According to PBE, a (11-20)-oriented HfMoN2 surface in #187 (film 5.9 angstroms in thickness) (remark: doubtful: it includes the strain energy of another functional's geometry) has a specific surface energy of 2.26 J/m2.

At the r2SCAN+D4 level, a two-dimensional (2D) nanosheet of LiO4I in #88 (layer number N = 1) shows an ionization potential (IP) of 8.93 eV.

According to MACE-MPA-0 (machine-learned potential), a neutral N vacancy (next to 4 Ta and 2 W) in Ta2W2CN3 in Cmm2 (32-atom cell, from the pure elements) has a defect formation enthalpy ΔH_f of 2.36 eV.

According to PBE+D3(BJ), a (11-20)-oriented CuPt-ordered Ga0.5Al0.5As surface (film 6.1 angstroms in thickness) has an ionization potential (IP) of 5.19 eV.

At the PBE level, the (100) surface of α-cristobalite SiO2 in P43212 (7.6 Å film) shows a mean nearest-neighbour (NN) spacing of 1.638 Å, a vertical distance between the film's topmost and bottommost nuclei of 4.627 Å and a minimum nearest-neighbour distance of 1.632 Å.

According to PBE, Cl substituting for S in galena (PbS) in Fm-3m (1 in 16) has a substitution energy of -0.20 eV.

According to HSE06@PBE, the (110) surface of rock-salt LiCl in Fm-3m (12.6 Å film) has a calculated E_g^dir of 6.373 eV. When bulk LiCl (Fm-3m) is measured, the optical gap is 8.6 eV (lowest absorption peak).

According to PBE, Cr substituting for Mo (site 3 of 3) in W2Mo5 in C2/m (1 in 20) has a substitution energy of 0.35 eV.

At the r2SCAN level, the neutral B interstitial in ordered W0.6Mo0.4N in #8 (supercell size: 30 atoms) shows an average DOS within approximately ±0.4 eV of the Fermi level of 0.388 states/eV per atom.

According to PBE+D3(BJ), a sheet of alpha-AgF2 in Pbca (1 layer) has a mean nearest-neighbour (NN) spacing of 2.101 Å, a thickness between the outermost atoms of 1.834 Å, a unit cell dimension a of 3.951 Å and a b-axis lattice constant of 5.981 Å.

According to LDA, the (001) surface of rutile VO2 in P42/mnm (5.7 Å film) (remark: doubtful: it includes the strain energy of another functional's geometry) has a specific surface energy of 1.55 J/m2.

At the RPBE level, the (11-20) surface of wurtzite AlAs in P63mc (8.1 Å film) shows a calculated E_g of 1.82 eV. Measurements on bulk AlAs (F-43m) find a band gap of 2.16 eV (298 K).

At the PBE level, PtCuAl3 in #156 shows a volume of 15.8 Å^3/atom.

At the PBEsol level, HfTi2N3 in #164 shows a volume of 10.0 Å^3/atom.

According to LDA, a neutral S-on-Mo antisite (site 2 of 3) in TaMo3S8 in Pmm2 (24-atom cell, from the pure elements) (remark: doubtful: it includes the strain energy of another functional's geometry) has a defect formation enthalpy ΔH_f of 5.33 eV.

According to PBEsol, a (0001)-oriented film of tantalum digermanide (around 9 angstroms thick, outermost tantalum swapped out for tungsten) has a workfunction of 4.63 eV.